Computed values

Calculations on rhombohedral LiN2Ta (space group R-3m, no. 166) with DFT (r2SCAN) yield a theoretical density of 8.607 g cm⁻³, a mean nearest-neighbour (NN) spacing of 2.142 Å, a cell parameter a of 3.085 Å, a length of lattice vector c of 15.16 Å and an average Li-site bond length (6 nearest neighbors) of 2.279 Å.

With DFT-PBEsol, we obtain for body-centered cubic Ta a theoretical density of 17.02 g cm⁻³, a mean nearest-neighbour (NN) spacing of 2.841 Å, a cell parameter a of 3.281 Å and an average Ta-site bond length (8 nearest neighbors) of 2.841 Å. In the lab, it shows a density of 16.65 g/cm³ (bcc) and a = 3.303 Å (body-centered cubic, 293 K).

Calculations on orthorhombic ordered Ga0.75Al0.25N (space group Amm2, no. 38) (+3% uniaxial deformation along [001], cell otherwise fixed) with DFT-PBEsol yield a strain energy of 8.273 meV atom⁻¹ and a longitudinal stress in uniaxial tension (+) or compression (−) of 8.029 GPa.

Calculations on rhombohedral BFTe (space group R3m, no. 160) with r2SCAN+D3(BJ) yield a ΔE_f of -1.1 eV/atom.

With hybrid DFT (HSE06), we obtain for Na4Mg2Zn2SbAs3 (space group Fmm2) a highest Γ-point phonon frequency of the simulation cell of 277.8 1/cm.

With PET-OMAD-S (machine-learned potential), we obtain for orthorhombic ordered Sc0.5In0.5N (space group Amm2, no. 38) an atomic volume of 12 A^3/atom.

With PET-OMat-S (machine-learned potential), we obtain for monoclinic Ca5N4SeSr3 (space group Cm, no. 8) a ΔE_f of -0.9 eV/atom.

Calculations on Cu2Ir (space group Cmcm) with DFT (LDA) yield a calculated E_g of 0.0 eV.

With r2SCAN+SOC, we obtain for rhombohedral AsGePZn (space group R3m, no. 160) a calculated E_g of 0.0 eV.

Calculations on rhombohedral ordered K0.5Na0.5SrBr3 (space group R3, no. 146) with DFT (r2SCAN) yield a conduction-band effective mass of 0.37 m_0.

With DFT-PBEsol, we obtain for monoclinic Ag2LiNbS3Se (space group Cm, no. 8) an atomic volume of 27 A^3/atom.

Calculations on cubic P4Pb3 (space group P-43m, no. 215) with PET-OMAD-S (machine-learned potential) yield a Hill shear modulus of 13.47 GPa, a VRH-averaged elastic modulus E of 33.09 GPa, a c11 of 32.77 GPa, a c12 of 14.09 GPa, a c44 of 17.21 GPa and a ν (Hill average) of 0.229.

Calculations on rhombohedral In2S4Zn (space group R3m, no. 160) (biaxial ε_∥ = +0.5%, (0001) plane) with r2SCAN+D3(BJ)-ATM yield a calculated E_g of 0.6 eV. Experiment gives unstrained In2S4Zn (R3m) a band gap of 2.99 eV (single crystal, 91 K, optical absorption).

With PET-MAD-S 1.6 (machine-learned potential), we obtain for monoclinic ordered AcLuTe1.5S1.5 (space group Cm, no. 8) a Hill shear modulus of 25.88 GPa, a VRH-averaged elastic modulus E of 66.73 GPa, a highest Γ-point phonon frequency of the simulation cell of 281.4 1/cm, an E_mix (ref. AcLuS3 and AcLuTe3, both Cmcm) of 45.57 meV atom⁻¹, a ν (Hill average) of 0.289 and an aggregate compressional wave velocity V_P of 3.483 km/s.

With hybrid DFT (HSE06), we obtain for orthorhombic ordered Mg1.5Cd0.5InBi (space group Fmmm, no. 69) a ΔE_f of -0.1 eV/atom.

Calculations on LuGeNO2 (space group Imma) with DFT-PBEsol yield a calculated E_g of 1.6 eV.